First-principles data

compound & symmetry & case & measured & theory & volume [Å³ per atom] \\
\hline
Ga$_2$NAs & Cm & - & - & DFT-PBEsol & 16.3 \\
rock-salt CaS & Fm$\bar{3}$m & (111)-plane biaxial strain: +1.2% & unstrained CaS (Fm-3m): volume 23.03 Å³/atom (diffraction) & DFT-PBE & 23.6 \\
HgZnS2 & R3m & - & - & PET-OMat-S (machine-learned potential) & 23.4 \\
TiPtSi$_2$ & Pmn2$_1$ & (001)-plane biaxial strain: -1.5% & - & SevenNet-l3i5 (machine-learned potential) & 14.6 \\
ordered ZnS$_{0.5}$Se$_{0.5}$ & Ima2 & - & - & PBEsol+D3(BJ) & 20.8 \\
hexagonal-diamond Ge & - & +2% [11$\bar{2}$0] uniaxial strain & unstrained Ge (Fd-3m): volume 22.63 Å³/atom (298 K, diffraction) & PET-OMAD-S (machine-learned potential) & 23.0 \\
PtPd$_5$Ge$_2$Si & Pm & +2% [100] uniaxial strain & - & PET-OMat-S (machine-learned potential) & 15.2 \\
ordered CdS$_{0.5}$Se$_{0.5}$ & P3m1 & - & - & PET-MAD-S 1.6 (machine-learned potential) & 27.0 \\
half-Heusler MnPtSn & F$\bar{4}$3m & at 3 GPa & MnPtSn (F-43m) at ambient pressure: volume 20.47 Å³/atom (diffraction) & DFT-PBEsol & 18.6 \\
C & Fd-3m & - & volume 5.67 Å³/atom (313 K, diffraction) & PET-OMat-S (machine-learned potential) & 5.7 \\
Co2PBr & P-6m2 & -1.5% biaxial strain in the (0001) plane & - & DFT-r2SCAN & 13.9 \\
MnFe$_2$Pd$_2$Ni$_7$ & P4mm & (001)-plane biaxial strain: +2% & - & PET-OMat-S (machine-learned potential) & 12.2 \\
CdI2-type SnSe$_2$ & - & - & volume 25.73 Å³/atom (diffraction) & MACE-MPA-0+D3(BJ) (machine-learned potential) & 25.8 \\
LuYNi4Si4 & C2/m & - & - & DFT-PBE & 14.8 \\
ordered Hf$_{0.25}$Zr$_{0.75}$Se$_2$ & P$\bar{4}$3m & - & - & DFT-r2SCAN & 23.9 \\
ordered Mg$_{0.75}$Zn$_{0.25}$O & Cmmm & (001)-plane biaxial strain: -1.2% & - & rigid-ion Morse (force field) & 9.3 \\
Co2VSi6 & P-3m1 & - & - & PET-OMat-S (machine-learned potential) & 13.7 \\
zinc-blende GaAs & F$\bar{4}$3m & - & volume 22.59 Å³/atom (diffraction) & DFT-r2SCAN & 22.7 \\
TiMo$_3$C$_4$ & C2/m & (001)-plane biaxial strain: -0.5% & - & PET-OMAD-S (machine-learned potential) & 10.0 \\
CdGeAs$_2$ & Aem2 & - & - & DFT-PBEsol & 25.2 \\
YScAlN$_3$ & Amm2 & - & - & DFT-r2SCAN & 12.1 \\
Ga2AlAs3 & Imm2 & -1.6% uniaxial strain along [010] & - & DFT-PBEsol & 22.8 \\
TaSnS$_4$ & Cmmm & - & - & DFT-PBEsol & 21.7 \\
GaBN2 & P3m1 & - & - & PET-OMAD-S (machine-learned potential) & 8.6 \\